Simulation summary

compound, space group, case, functional, theoretical E_gap [eV], experiment
MoW2S6, Cm, +1.2% biaxial strain in the (001) plane, HSE06+D3(BJ), 1.4, -
AlCuRu, I4mm, -, r2SCAN, 0.0, -
Cd2GeSe4, I-42m, -, HSE06, 2.3, -
TaS2, R-3m, "-2.4% biaxial strain in the (0001) plane, other dimensions held", r2SCAN+D3(BJ), 0.0, -
PtIr2Cr3Zr6, Cmmm, -, r2SCAN+rVV10, 0.0, -
Ag4TeS7, P1, -, sX-LDA, 2.0, -
CdSn2O2Cl2, C2/m, -, HISS, 3.3, -
Hf3Si5, P-62m, -, LAK, 0.0, -
Sr2RaS3, P-3m1, -, HSE06, 3.3, -
CuLaOTe, P4/nmm, -, HISS, 2.7, "band gap = 2.4 eV (powder, optical measurement)"
BiLaO2I2, P4mm, -, DD-r2SCANH, 2.7, -
Mg4Se3O5, R3, -, LDA, 1.4, -
FrCs3I4, Cmmm, -, PBEsol+SOC, 3.4, -
CdMg2Ba3O6, C2, -, r2SCAN, 3.0, -
Cd2HgS2Se, Imm2, -, HSE06, 1.2, -
AsO2, C2/c, -, DD-RSH-CAM, 4.2, -
Al2InP2Sb, I-4m2, -, r2SCANh, 1.8, -
Cd4Se3Te, Cmmm, -, HSE12, 0.0, -
FeSi2, P4/mmm, -0.8% biaxial strain in the (001) plane, HISS, 0.0, "unstrained FeSi2 (β, Cmce): band gap = 0.86 eV (77 K, indirect, optical measurements)"
Ag2KSbSe4, I-42m, -, LDA, 0.0, -
LiCa4P3N6, Im-3m, on the lattice of LiCa4B3N6, HSE06, 0.0, -
RbCsH4N2, Pm, -, optB88-vdW, 2.0, -
Co4Fe3Ge, P4/mmm, at 2 GPa, HLE17, 0.0, -
Y3O, P6322, on the lattice of Sc3O, optB86b-vdW, 0.0, -